r2SCAN meta-GGA gives WMnB2 [Amm2] a density of 11.30 g/cm³, an energy above competing phases of -11 meV/atom, a cohesive energy of 6.33 eV/atom and a states at Fermi level of 0.20 per eV per atom.

r2SCAN meta-GGA gives CaScAlSiO6 [P21/c] a shear modulus of 66 GPa and a Young's modulus of 167 GPa.

r2SCAN meta-GGA gives MoPt2-type VPt2 a formation energy of -0.61 eV/atom. Measurements on it find a formation enthalpy of -111.6 kJ/mol (direct synthesis calorimetry at 1473 K).

r2SCAN meta-GGA predicts that NaCl-type HgS has a shear modulus of 13 GPa and a Young's modulus of 36 GPa.